Computed values

Formula & Space group & System & Theory & Result & expt. \\
\hline
face-centered cubic lead & - & - & PBEsol & volume per atom 30.1 Å³ per atom & volume 30.33 Å³/atom (diffraction) \\
Cd$_5$TeSe$_4$ & I-4 & - & an optimally tuned hybrid with spin-orbit coupling & theoretical VBM–CBM gap 1.72 eV & CdSe0.8Te0.2 (alloy, P63mc): band gap 1.56 eV (film, optical absorption) \\
Li3Ag2 & P4/mmm & - & r²SCAN & enthalpy of formation -0.13 eV/atom & - \\
Ca$_4$RuN$_4$ & P-1 & - & r²SCAN & G 51 GPa; Young's modulus E 130 GPa & - \\
Ta$_2$Mo$_2$O$_{11}$ & R-3m & - & r2SCAN, of the electrons alone, at long wavelengths & optical birefringence 0.143; optical refractive index 2.038 & - \\
wurtzite-derived Zn$_3$MoN$_4$ & - & - & HSE06 with spin-orbit coupling where it matters, at 300 K & n-type DOS effective mass m$_d$* at the HSE06 level 3.75 m₀ & - \\
YAlSe$_3$ & Pm & (101) slab & r2SCAN+rVV10 & surface energy σ 0.52 J m-2 & - \\
Ag$_2$AlBS$_4$ & I-4 & - & r2SCAN+rVV10 & G 20 GPa; Young's modulus E 56 GPa & - \\
Pd$_3$Pt$_2$ & I4/mmm & (001) slab & r²SCAN & surface energy σ 1.76 J m-2 & - \\
2H beta-copper(I) thiocyanate & - & - & HSE06 & theoretical VBM–CBM gap 3.20 eV & band gap 3.6 eV \\
La$_4$SbTe$_7$ & P-4m2 & (111) slab & r²SCAN & surface energy σ 0.46 J m-2 & - \\
beta-copper tetraborate & - & - & r2SCAN+U & magnetic moment per atom 0.00 μB per atom & - \\